ZrNb3C3 in R3m, at p = 4.5 GPa
functional: N12
average volume per atom: 12.3 Å^3/atom

NaRhTe2 in P-3m1
functional: PET-MAD-S 1.6 (machine-learned potential)
enthalpy of formation: -0.70 eV per atom

Ba2BiNbO6 in R-3
functional: r²SCAN
lowest optical phonon frequency at Γ (imaginary shown as negative): 22.74 cm^-1
mean clamped-ion dielectric constant: 5.465
isotropically averaged refractive index n(λ → ∞): 2.338
birefringence Δn (ne − no): -0.019

In4GaAsSb4 in R3m, at p = 4.5 GPa
functional: HISS
average volume per atom: 29.6 Å^3/atom

ZrHf3Al2C2 in P3m1
functional: vdW-DF2
density of electronic states g(E) within roughly 0.2 eV on either side of the Fermi level: 0.340 states/eV per atom

TlCu2InCl6 in R-3
functional: vdW-DF-cx
lowest optical phonon frequency at Γ (imaginary shown as negative): 19.57 cm^-1

IrNiGeSi in Pmc21
functional: SevenNet-0 (machine-learned potential)
remark: doubtful: it relaxed to a cell whose proportions differ from the given one's by over 8%
G_VRH: 39.78 GPa
Hill-averaged Young's modulus: 110.2 GPa
Hill-averaged Poisson ratio: 0.386
longitudinal sound speed in the polycrystalline material: 4.502 km s⁻¹
transverse sound velocity vt of the polycrystalline aggregate: 1.942 km s⁻¹
Debye temperature (elastic): 272.1 K

GaAlAsSb in Pmm2
functional: PET-OMAD-S (machine-learned potential)
average volume per atom: 25.7 Å^3/atom

Hf2ZrAlC4 in Pmmm
functional: SevenNet-l3i5 (machine-learned potential)
bulk modulus: 215 GPa

Ga4P2AsSb in I-42m
functional: PET-OMAD-S (machine-learned potential)
enthalpy of formation: -0.27 eV per atom

VInO2 in R-3m
functional: MACE-MPA-0 (machine-learned potential)
remark: without LO-TO splitting
highest optical phonon frequency at Γ: 526 cm^-1

Al3BN2P2 in P-4m2
functional: r²SCAN
remark: doubtful
me*: 0.37 m₀

chalcopyrite ZnGeSb2 in I-42d, +1.5% biaxial strain in the (001) plane
functional: r²SCAN
E_strain: 3.252 meV/atom
average in-plane normal stress (+ tensile, − compressive): 1.175 GPa

PtNiSi in P4/nmm
functional: HISS+SOC
density of electronic states g(E) within roughly 0.2 eV on either side of the Fermi level: 0.076 states/eV per atom

Ru3PtNi2 in P3m1
functional: HSE06
remark: doubtful: the cell isn't fully relaxed
average volume per atom: 13.3 Å^3/atom

Ba3CoO6 in C2/m
functional: r²SCAN
ρ: 5.960 g/cm³
average nearest-neighbor distance: 2.074 Å
cell length a: 10.23 Å
lattice constant b: 5.938 Å
c lattice constant: 6.243 Å
∠(a, c) of the conventional cell: 123.6 degrees

AuZn5 in P-62m, (0001)-plane biaxial strain: -0.5%
functional: MACE-MPA-0 (machine-learned potential)
average volume per atom: 15.1 Å^3/atom

ReInAl2 in I4/mmm
functional: LDA
density of electronic states g(E) within roughly 0.2 eV on either side of the Fermi level: 0.469 states/eV per atom
average Fermi velocity: 3.723 10⁵ m/s

KLi2AsBr6 in R-3
functional: PET-OMat-S (machine-learned potential)
lowest optical phonon frequency at Γ (imaginary shown as negative): 51.25 cm^-1

SrAl4O7 in C2/c, (001)-plane biaxial strain: +2%
functional: r²SCAN
cell length a: 13.32 Å
lattice constant b: 9.210 Å
c lattice constant: 5.502 Å
ρ: 3.166 g/cm³
average nearest-neighbor distance: 1.820 Å
minimum first-shell coordination distance d_min of Sr: 2.536 Å
experimental value: SrAl4O7 (C2/c): a = 13.039, b = 9.011, c = 5.536 Å (crystal structure refinement, on the paper's own axes); SrAl4O7 (β, orthorhombic, Cmme): density 4.84 g/cm³ (single crystal, X-ray density, phase prepared at high pressure)

Mg2Zn3S4Te in R3m, -0.75% biaxial strain in the (0001) plane
functional: PBEsol
E_strain: 0.924 meV/atom
average in-plane normal stress (+ tensile, − compressive): -0.894 GPa

NaClF in I4/mmm
functional: PBEsol+D3(BJ)
average volume per atom: 16.3 Å^3/atom

LiKSO4 in I-4
functional: HSE06
theoretical band gap: 7.15 eV

Zr3AlC2N2 in P3m1
functional: HSE06
theoretical band gap: 0.00 eV